r2SCAN meta-GGA run on Ir17Y6 (P-6m2) finished: volume = 17.9 Å³/atom
r2SCAN meta-GGA run on Co4Mn3Si (I4/mmm) finished: volume = 11.2 Å³/atom
r2SCAN meta-GGA run on ZnBe2Na3P3 (Cmcm) finished: volume = 17.9 Å³/atom
HSE06 hybrid DFT run on MgSiP2 (Pna21) finished: volume = 20.9 Å³/atom [experimental value: MgSiP2 (I-42d): volume 20.65 Å³/atom (diffraction)]